First-principles data

* hexagonal Ti₆ZnSn in P-6m2, -1% biaxial strain in the (11-20) plane: DFT-PBE volume 17.1 Å³ per atom
* PbGeCS in R3m: DFT (LDA) volume 18.3 Å³ per atom
* Hf2WMoN4 in C2/m, at 4.5 GPa: DFT (r2SCAN) volume 10.7 Å³ per atom
* MoSi2C3 in P3m1: DFT (LDA) volume 10.9 Å³ per atom
* monoclinic W₃Ta in P2/m: DFT-PBEsol volume 16.1 Å³ per atom
* NiAg3Al3 in Cm: DFT-PBEsol volume 14.9 Å³ per atom
* cubic CuAuNiGa in F-43m: DFT-PBE volume 13.8 Å³ per atom
* cubic Li₄ZnCd₃As₄ in P-43m, at 4 GPa: MACE-MPA-0 (machine-learned potential) volume 19.1 Å³ per atom
* orthorhombic SnMoO₅ in Pmn2₁: DFT-PBEsol volume 14.0 Å³ per atom
* orthorhombic Ti₅NiBSi₂ in Amm2, +1% biaxial strain in the (001) plane: CHGNet 0.3.0 (machine-learned potential) volume 14.0 Å³ per atom
* monoclinic CdHgZnTe₃ in Cm: DFT-PBEsol volume 32.1 Å³ per atom
* monoclinic HfRu₂NiSi₄ in Pm, -0.5% uniaxial strain along [001]: DFT (r2SCAN) volume 14.3 Å³ per atom
* MgGeO₃ ilmenite: revPBE+D3(BJ) volume 10.0 Å³ per atom; vs observed: volume 9.67 Å³/atom (diffraction)
* monoclinic Zr₂SSe₃ in C2: MACE-MPA-0 (machine-learned potential) volume 35.1 Å³ per atom
* monoclinic BaSi₂O₅ in C2/m: DFT-PBE volume 11.7 Å³ per atom; vs observed: BaSi2O5 (Pnma): volume 15.05 Å³/atom (diffraction)
* ZrS3 in P21/m, -2% biaxial strain in the (001) plane: rVV10 volume 20.8 Å³ per atom
* monoclinic YGaAlN₃ in Cm: DFT-PBEsol volume 12.7 Å³ per atom
* tetragonal Sr₂TiNbO₆ in P4/mmm: CHGNet 0.3.0 (machine-learned potential) volume 13.0 Å³ per atom
* Al3P2As in I-4m2: GFN1-xTB (tight binding) volume 21.5 Å³ per atom
* hexagonal Hf₃Ti₂Ga₃ in P6₃/mcm: PET-OMat-S (machine-learned potential) volume 18.3 Å³ per atom
* GeSn5N8 in Pm: DFT-PBE volume 16.2 Å³ per atom
* CuAu-ordered AlGaN₂: DFT-PBE volume 11.2 Å³ per atom
* tetragonal BaPbSn₂O₆ in P4/mmm, at 5 GPa: PET-OMat-S (machine-learned potential) volume 13.9 Å³ per atom
* Co2NiAl in P-6m2: EAM (force field) (remark: doubtful: it relaxed to a cell whose proportions differ from the given one's by over 8%) volume 12.2 Å³ per atom